When GaAlP$_2$ (P3m1, #156) is calculated with DFT (LDA), the hole mass (harmonic mean over directions) is 0.306 m_e.

When ZrGeSi2O8 (C2/m) is calculated with MS2, the calculated band gap is 3.42 eV.

When TaNbO$_5$ (P2/m, #10) ((010) plane strained biaxially by -1%) is calculated with PET-OMAD-S+D3(BJ) (machine-learned potential), the energy relative to the unstrained cell is 3.942 meV/atom and the mean in-plane stress, positive in tension is -5.395 GPa.

As measured, Co (P63/mmc) has a volume of 11.07 Å³/atom (diffraction). When α-cobalt (P6$_3$/mmc, #194) is calculated with WC, the volume is 10.4 Å³/atom.

We ran rVV10 on NbSSe (R3m, #160) and found that its density of states within about 0.2 eV of the Fermi level is 0.977 states/eV per atom and its mean Fermi velocity is 2.094 10⁵ m/s.

When GaVCGe (P3m1, #156) (at a pressure of 4.5 GPa) is calculated with DFT (LDA), the density of states within about 0.2 eV of the Fermi level is 0.578 states/eV per atom and the spin polarisation near the Fermi level is 5.85 %.

When InGaPAs (P3m1, #156) ((0001) plane strained biaxially by +3%) is calculated with r2SCAN+D3(BJ), the volume is 25.0 Å³/atom.

When zinc silicon nitride (P3m1, #156) is calculated with revPBE, the bulk modulus is 155 GPa.

When Rb$_3$CrBr$_6$ (I4/mmm, #139) is calculated with LDA+U, the largest spin moment on one atom is 3.100 μB.

Measurements on Li2O (Fm-3m) find a density of 2010 kg/m³, or 2.01 g/cm³ (298 K, theoretical density) and a = 4.619 Å (antifluorite). We ran DFT-PBE on Li2O (Fm-3m) and found that its density is 1.997 g/cm³, its mean distance to the nearest neighbour is 2.006 Å, its lattice constant a is 4.632 Å and its mean distance from the O site to its 8 nearest neighbours is 2.006 Å.

As measured, InN (P63mc) has a volume of 15.39 Å³/atom (diffraction). We ran DFT-PBE on rock-salt indium(III) nitride (Fm$\bar{3}$m, #225) and found that its volume is 13.1 Å³/atom.

When Ta4OsFe2Ir (R-3m) is calculated with DFT-PBE, the volume is 15.6 Å³/atom.